DFT results

formula & symmetry & system & functional & remark & calculated direct gap Eg,dir [eV] & observed \\
\hline
NaBO₂ & I4̄2d & - & HSE06 & - & 8.429 & - \\
SrMg₂PAs & P3m1 & - & GW (G0W0@HSE06) & - & 3.028 & - \\
beta-TaNO & - & +0.8% (010) biaxial strain & HSE06 & - & 3.448 & unstrained TaNO (P21/c): smallest direct gap 2.67 eV (powder, optical) \\
ordered GaAs₀.₈Sb₀.₂ & I4̄m2 & - & HSEsol & - & 0.910 & - \\
MgSiN2 & P3m1 & on the lattice of MgGeN2 & HSE06 & - & 2.349 & MgSiN2 (Pna21): smallest direct gap 6.35 eV (film, optical transmittance) \\
ZnCd₅Te₆ & R3 & - & PBEsol & - & 0.734 & - \\
B20 RuSi & - & -3% (111) biaxial strain & GAM & doubtful: the gap is so narrow that the bands may be crossed or inverted & 0.178 & unstrained RuSi (P213): band gap 0.26 eV (electrical transport) \\
MgNbVO2F8 & Cm & +3.6% uniaxial strain along [100], other dimensions held & DD-PBE0 & - & 7.738 & - \\
Hg₂Be₂SSe₃ & P3m1 & - & B3LYP & - & 1.273 & - \\
KSc2BiO6 & R3 & at 8 GPa & evGW0@r2SCAN & - & 3.438 & - \\
ordered Sc₀.₅In₀.₅N & Pmmn & - & DD-r2SCANH & - & 3.150 & - \\
Mg₄SSe₂Te & P4̄m2 & - & HSE06 & - & 3.020 & - \\